Calculated properties

We ran HSE06 hybrid DFT on AgH4Li3Se4 (space group No. 3) and found that its theoretical smallest valence-to-conduction band gap at the same k-point is 3.268 eV.

Experimentally, C6H8N10O10 (P-1) has a volume of 10.11 Å³/atom (173 K, diffraction). When C6H8N10O10 (space group No. 2) is calculated with r2SCAN+D3(BJ), the average volume per atom is 10 A^3/atom.

Experimentally, C3H5N9 (P-1) at ambient pressure has a volume of 9.92 Å³/atom (150 K, diffraction). When C3H5N9 (space group No. 2) (at 1.5 GPa) is calculated with HSE06+D3, the average volume per atom is 9 A^3/atom.

When MnB4 (space group Immm) is calculated with v2-sregTM, the density of states within about 0.2 eV of the Fermi energy is 0.117 states/eV per atom, the spin polarization near the Fermi level is -20.85 % and the highest spin moment of any atom is 0.616 μ_B.

We ran SOGGA on Cu4MoPt5 (space group No. 123) (-1% (001) biaxial strain) and found that its density of states within about 0.2 eV of the Fermi energy is 0.798 states/eV per atom.

When BiGe3ScTe6 (space group No. 160) (at 2 GPa) is calculated with r2SCAN+rVV10, the average volume per atom is 28 A^3/atom.

When Cd2MgS2Se4Zn3 (space group No. 8) is calculated with GGA-PBEsol, the average volume per atom is 24 A^3/atom.

We ran r2SCAN meta-GGA on C2NbTa (space group No. 164) (at 8 GPa) (remark: doubtful) and found that its density of states within about 0.2 eV of the Fermi energy is 0.451 states/eV per atom.

When F3In2P3Sc2 (space group No. 5) is calculated with LAK (remark: doubtful: it includes the strain energy of another functional's geometry), the formation energy from the elements is -2.0 eV/atom.

We ran rev-vdW-DF2 on Ca2Cl6Mn (space group No. 148) and found that its theoretical electronic band gap is 2.3 eV.

When O8Sr3V2 (space group No. 5) (-0.8% (001) biaxial strain) is calculated with GGA-PBEsol, the longest V–neighbour distance in the first coordination sphere is 1.714 angstrom and the out-of-plane strain normal to (001) is 0.542 %.

We ran r2SCAN+D3(BJ) on Hf2SnS5Te (space group P3m1) (+4.5% biaxial strain in the (0001) plane) and found that its unit-cell parameter a is 3.849 angstrom, its c-axis lattice parameter is 17.72 angstrom, its mass density is 5.578 g/cm³, its mean nearest-neighbor separation is 2.624 angstrom, its shortest S–neighbor distance in the first coordination shell is 2.546 angstrom and its longest S–neighbour distance in the first coordination sphere is 2.625 angstrom.

We ran HSE06+D3 on As2SeOBr2 (space group Pm) and found that its theoretical smallest valence-to-conduction band gap at the same k-point is 2.137 eV.

When W3SeS (space group Cmcm) is calculated with BEEF-vdW, the average volume per atom is 18 A^3/atom.

When ReV (space group No. 166) is calculated with PET-OMat-S (machine-learned potential), the formation energy from the elements is 0.0 eV/atom.

We ran r2SCAN meta-GGA on CdCu2Sb2Sr (space group No. 164) and found that its formation energy from the elements is -0.4 eV/atom.

When GeSi5 (space group P2/c) (+3% biaxial strain in the (001) plane) is calculated with GFN1-xTB (tight binding), the average volume per atom is 23 A^3/atom.

We ran r2SCAN meta-GGA on CaMnO2 (space group No. 123) (remark: not the ground state) and found that its average volume per atom is 12 A^3/atom.

We ran r2SCAN meta-GGA on Ga4N3P (space group No. 38) and found that its bulk modulus B is 148 GPa.

When BiBr2I (space group No. 194) is calculated with WC (remark: doubtful: it includes the strain energy of another functional's geometry), the formation energy from the elements is -0.3 eV/atom.

When Ge5Ni4Ti (space group No. 123) is calculated with GGA-PBEsol, the formation energy from the elements is -0.2 eV/atom.

We ran r2SCAN meta-GGA on RhNiAgIn3 (space group Amm2) and found that its unit-cell parameter a is 3.196 angstrom, its lattice parameter b is 4.612 angstrom, its c-axis lattice parameter is 13.92 angstrom, its mass density is 9.937 g/cm³, its mean nearest-neighbor separation is 2.742 angstrom and its shortest Ni–neighbor distance in the first coordination shell is 2.666 angstrom.

We ran PET-OMat-S (machine-learned potential) on GeLi2Se3 (space group No. 44) (remark: without LO-TO splitting) and found that its top zone-centre optical mode is 344 cm-1.

When Hf3NbC2Si2 (space group P-3m1) (P-3m1 order with 0% unlike pairs) is calculated with GGA-PBEsol (remark: doubtful), the ΔE relative to the P3m1 configuration is -5.801 meV/atom.